DFT results

With DFT (LDA), we obtain for ordered Sc₀.₅In₀.₅N in C2/m a CBM effective mass of 0.44 m_0. Calculations on La₂O₆ScTi in P4/mmm (under an applied pressure of 6 GPa) with DFT-PBE yield a unit-cell edge length a of 5.614 angstrom, a lattice parameter c of 3.977 angstrom, a density of 6.181 g/cc, a mean nearest-neighbor separation of 2.127 angstrom, a minimum first-shell coordination distance d_min of O of 1.938 angstrom and a longest O bond length in the first coordination shell of 2.032 angstrom. Calculations on O₂Zr in C2/m with DFT-PBEsol yield a CBM effective mass of 2.32 m_0. With rSCAN, we obtain for Al₂RhRu in P2/m (P2/m-ordered) (remark: doubtful: it includes the strain energy of another functional's geometry) an energy relative to the ordered Pm structure of 3.004 meV atom⁻¹. Calculations on Al₃RuSc₄ in Im3̄m with DFT-r2SCAN yield an average volume per atom of 18 Å3/atom. With MACE-MPA-0 (machine-learned potential), we obtain for CsCl-type MnPd (remark: not the ground state) a polycrystalline shear modulus in the Voigt-Reuss-Hill approximation of 42.31 GPa, an aggregate Young's modulus Y (VRH) of 115.8 GPa, a C11 of 164.3 GPa, a C12 of 139.0 GPa, a C44 of 89.07 GPa and a Poisson's ratio (Voigt–Reuss–Hill average) of 0.369. With DFT-PBEsol, we obtain for CNi₃Zn in Pm3̄m (in the MgCNi₃ lattice) a density of states within about 0.2 eV of the Fermi energy of 0.858 states/eV per atom and a max. atomic spin moment m_s of 0.000 μB. Calculations on C₂Ge₃Si₄Sn in Cm (under uniaxial strain of -1% in the [001] direction) with DFT-PBE yield a density of states within about 0.2 eV of the Fermi energy of 0.114 states/eV per atom, an elastic strain energy of 1.167 meV atom⁻¹ and a uniaxial stress σ (positive in tension) of -2.092 GPa. With DFT-r2SCAN, we obtain for GeO₈Si₂Sn in Immm (under uniaxial strain of -1% in the [100] direction) a unit-cell edge length a of 5.679 angstrom, a lattice parameter b of 6.160 angstrom, a lattice parameter c of 6.312 angstrom, a density of 5.648 g/cc, a mean nearest-neighbor separation of 1.820 angstrom and a minimum first-shell coordination distance d_min of Ge of 1.857 angstrom. With DFT-PBE, we obtain for BiGeInSe₄ in I4̄m2 (under an applied pressure of 2 GPa) an average volume per atom of 26 Å3/atom. Calculations on CNiSn in F4̄3m with DFT-PBEsol yield a lowest ω_opt(Γ) (< 0 if imaginary) of -152.4 1/cm. With WC, we obtain for rock-salt CdO (under an applied pressure of 6 GPa) (remark: doubtful) a density of states within about 0.2 eV of the Fermi energy of 0.038 states/eV per atom. Calculations on Mg₄N₄Zr in P4̄3m with r2SCAN+rVV10 yield an average volume per atom of 13 Å3/atom. With DFT (LDA), we obtain for MgO₃Zn₂ in Cm ((001) biaxial strain, ε = +2%) a reciprocal of the direction-averaged inverse hole effective mass of 0.715 m_0. With SevenNet-0 (machine-learned potential), we obtain for O₄SiZr in Pmc2₁ an average volume per atom of 16 Å3/atom. In experiments on O4SiZr (I41/amd), the volume is 10.86 Å³/atom (diffraction). With DFT-PBEsol, we obtain for I₂Li₄Se₂Sr in P4/mmm (under uniaxial strain of -2% in the [110] direction) a CBM effective mass of 0.54 m_0. With GW (G0W0 from PBE), we obtain for TiSiO4 in F-43m a calculated E_g (direct) of 7.177 eV. Calculations on AlBN₂ in P3m1 ((0001) biaxial strain, ε = +2%) with DFT-PBEsol yield a unit-cell edge length a of 2.908 angstrom, a lattice parameter c of 4.631 angstrom, a density of 3.222 g/cc, a mean nearest-neighbor separation of 1.652 angstrom, a minimum first-shell coordination distance d_min of Al of 1.818 angstrom and a longest Al bond length in the first coordination shell of 1.892 angstrom. Calculations on B2 AuZn with DFT-r2SCAN yield an average volume per atom of 16 Å3/atom. In the lab, AuZn (Pm-3m) shows a volume of 15.58 Å³/atom (diffraction). Calculations on BiAlS3 in R3c (at 1.5 GPa) with DFT-PBEsol yield a unit-cell edge length a of 6.586 angstrom, a lattice parameter c of 16.34 angstrom, a density of 5.392 g/cc, a mean nearest-neighbor separation of 2.447 angstrom, a minimum first-shell coordination distance d_min of Al of 2.371 angstrom and a longest Al bond length in the first coordination shell of 2.463 angstrom. With GFN1-xTB (tight binding), we obtain for a sheet of WMoSe4 (+1.5% uniaxial strain in its plane, at right angles to a shortest lattice vector) a lowest ω_opt(Γ) (< 0 if imaginary) of 87.83 1/cm. Calculations on As₂BaMn₂ in I4/mmm with DFT-PBE (remark: not the ground state) yield a net spin moment of 0.8 μB per atom. With PET-OMAD-S (machine-learned potential), we obtain for NaS₂ in P3̄m1 (remark: doubtful: it includes the strain energy of another functional's geometry) a formation energy from the elements of 0.2 eV/atom. In the lab, NaS2 (I-42d) shows a formation enthalpy of -49.2 kcal/mol (298 K). Calculations on LiNaO₆Ta₂ in Fm3̄m with DFT-PBEsol yield a compression modulus of 209 GPa. Calculations on PdSi₄TiZr₂ in Pm with AM05 yield a density of states within about 0.2 eV of the Fermi energy of 0.407 states/eV per atom. With DFT-PBE, we obtain for γ-CuTi in P4/nmm a lowest ω_opt(Γ) (< 0 if imaginary) of 172.0 1/cm. With PBE+U, we obtain for GdScO3 in Pnma a formation energy from the elements of -3.9 eV/atom. With DFT-r2SCAN, we obtain for AlGa₅N₆ in P31m ((0001) biaxial strain, ε = +1.5%) (remark: without LO-TO splitting) an ω_max(Γ) of 696 1/cm. Calculations on Ge₃PbSe₄ in Pm ((001) biaxial strain, ε = -1.5%) with r2SCAN+rVV10 yield a longest Pb bond length in the first coordination shell of 3.515 angstrom and a strain perpendicular to the (001) plane of 0.640 %. Calculations on CSi in Pmma with BLYP yield a lowest ω_opt(Γ) (< 0 if imaginary) of 213.8 1/cm. Calculations on Na2SnHfO4 in Cm with rev-vdW-DF2 yield a calculated E_g (direct) of 0.613 eV. With DFT-PBEsol, we obtain for CGeSiSn in Cm a unit-cell edge length a of 24.21 angstrom, a lattice parameter b of 3.167 angstrom, a lattice parameter c of 5.683 angstrom, a density of 5.415 g/cc, a mean nearest-neighbor separation of 2.155 angstrom and an angle β between the conventional lattice vectors a and c of 102.2 degrees.